Simulation summary

Ca₃MgAl₃Ge₂ (calcium magnesium aluminum germanide) (space group P6̄2m, No. 189) by r2SCAN meta-GGA -> enthalpy of formation -0.44 eV atom⁻¹
Gd2CdSe4 (space group Fd-3m) by r²SCAN+rVV10 -> enthalpy of formation -1.72 eV atom⁻¹
Y-Ni-Zn compound Y₄NiZn₃ (space group P4/mmm, No. 123) by r2SCAN meta-GGA -> enthalpy of formation -0.37 eV atom⁻¹
zinc thioaluminate (space group Pm, No. 6) by r2SCAN meta-GGA -> enthalpy of formation -1.14 eV atom⁻¹
Gd3Co4Sn13 (space group Pm-3n) by r2SCAN meta-GGA -> enthalpy of formation -0.25 eV atom⁻¹
LiLu(CN₂)₂ (space group Pbcn, No. 60) by r2SCAN meta-GGA -> enthalpy of formation -0.87 eV atom⁻¹
CuInAl4Se8 (space group C2) by r2SCAN meta-GGA -> enthalpy of formation -0.88 eV atom⁻¹
Yb2Pb (space group P63/mmc) by r2SCAN meta-GGA -> enthalpy of formation -0.64 eV atom⁻¹ [measured: Yb2Pb (Pnma): formation enthalpy = -201 kJ/mol, or -0.6944 eV/atom (300 K, direct synthesis calorimetry)]